In experiments on NbCo2 (Fd-3m), the volume is 12.95 Å³/atom (diffraction). Calculations on NbCo2 in No. 227 with LDA yield an atomic volume of 12 A^3/atom.
With HSE06, we obtain for Sr3BiI3 in Pm-3m a theoretical bandgap of 1.9 eV.
Calculations on Zr6AgAu2 in No. 69 with r²SCAN yield a magnetic moment of 0.0 Bohr magnetons per atom.
With HSE06, we obtain for CaTbGaTe4 in No. 62 (remark: 4f levels left out) a theoretical bandgap of 1.7 eV.
With r2SCAN+rVV10, we obtain for Mg7GeSe2S6 in No. 225 a crystallographic density D_x of 3.32 g/cm³, an E_hull (compound itself excluded from the hull) of 71 meV/atom and a cohesive energy E_c of 3.96 eV per atom.
With r2SCAN+rVV10, we obtain for CsTbS2(10-17) in No. 166 a specific surface energy of 0.5 J/m^2.
Calculations on BaTaN2(001) in No. 129 with r2SCAN+rVV10 yield a specific surface energy of 0.4 J/m^2.
Measurements on Al4SiC4 (P63mc) find a volume of 11.20 Å³/atom (298 K, diffraction). With HSE06, we obtain for alpha-Al4SiC4 an atomic volume of 11 A^3/atom.